Computed values

Compound; Symmetry; Case; Functional; Result; experimental value
calcium metagermanate perovskite; Pnma; -2.25% biaxial strain parallel to (100); r2SCAN; "lattice parameter a 5.374 Å; unit cell dimension b 7.281 Å; lattice constant c 5.143 Å; density 5.304 g cm⁻³; avg. NN distance r_NN 1.957 Å; shortest bond length from Ca to its first coordination sphere 2.286 Å"; "CaGeO3 (orthorhombic GdFeO3-type perovskite, Pnma): a = 5.261, b = 5.27, c = 7.447 Å (single crystal, 300 K, Pbnm setting, single-crystal X-ray diffraction, on the paper's own axes); unstrained CaGeO3 (perovskite, Pnma): density = 5.17 g/cm³"
MgCdZn3O5 (magnesium cadmium zinc oxide); R3m; -; r2SCAN; "lattice parameter a 3.272 Å; lattice constant c 40.78 Å; density 5.440 g cm⁻³; avg. NN distance r_NN 1.980 Å"; -
VN2S6; R3; -; r2SCAN+D3(BJ); "lattice parameter a 5.519 Å; lattice constant c 17.61 Å; density 2.909 g cm⁻³; avg. NN distance r_NN 1.765 Å; shortest bond length from V to its first coordination sphere 2.307 Å; distance from V to its farthest first-shell neighbor 2.314 Å"; -
Ca4PBiO; I4mm; -; r2SCAN; "lattice parameter a 4.596 Å; lattice constant c 16.24 Å; density 4.030 g cm⁻³; avg. NN distance r_NN 2.602 Å"; -
TiMo3S6Te2; P3m1; +1.5% biaxial strain in the (0001) plane; r2SCAN+D3(BJ); "lattice parameter a 3.344 Å; lattice constant c 25.29 Å; density 5.310 g cm⁻³; avg. NN distance r_NN 2.479 Å; shortest bond length from S to its first coordination sphere 2.423 Å; distance from S to its farthest first-shell neighbor 2.446 Å"; -
intermetallic LaCuAl3; I4mm; -; r2SCAN; "lattice parameter a 4.291 Å; lattice constant c 10.64 Å; density 4.803 g cm⁻³; avg. NN distance r_NN 2.599 Å; shortest bond length from La to its first coordination sphere 3.193 Å; distance from La to its farthest first-shell neighbor 3.420 Å"; -
Mg3HgS4; P-43m; -; r2SCAN; "lattice parameter a 5.719 Å; density 3.567 g cm⁻³; avg. NN distance r_NN 2.462 Å"; -
NaHSe; P21/m; -; HSE06; "lattice parameter a 4.110 Å; unit cell dimension b 4.704 Å; lattice constant c 6.209 Å; density 2.895 g cm⁻³; avg. NN distance r_NN 1.888 Å; ∠(a, c) of the conventional cell 100.2 deg"; -
ZrWSn2S8 (zirconium tungsten tin sulfide); C2/m; -; r2SCAN; "lattice parameter a 12.68 Å; unit cell dimension b 7.442 Å; lattice constant c 7.159 Å; density 4.512 g cm⁻³; avg. NN distance r_NN 2.482 Å; ∠(a, c) of the conventional cell 123.1 deg"; -
SnGe3; R3m; +1.5% biaxial strain in the (0001) plane; r2SCAN; "lattice parameter a 4.242 Å; lattice constant c 20.38 Å; density 5.280 g cm⁻³; avg. NN distance r_NN 2.525 Å; shortest bond length from Sn to its first coordination sphere 2.619 Å; distance from Sn to its farthest first-shell neighbor 2.657 Å"; -
zinc-blende GaSb; F-43m; -; r2SCAN; "lattice parameter a 6.132 Å; density 5.517 g cm⁻³; avg. NN distance r_NN 2.655 Å; shortest bond length from Ga to its first coordination sphere 2.655 Å; distance from Ga to its farthest first-shell neighbor 2.655 Å"; a = 6.096 Å (zincblende, 300 K), density = 5.6 g/cm³ (zincblende, 300 K)
manganese monotelluride; Cmc2_1; -; PBEsol; "lattice parameter a 4.378 Å; unit cell dimension b 7.374 Å; lattice constant c 7.184 Å; density 5.228 g cm⁻³; avg. NN distance r_NN 2.654 Å; shortest bond length from Te to its first coordination sphere 2.654 Å"; MnTe (hexagonal, P63/mmc): density = 6 g/cm³ (298 K)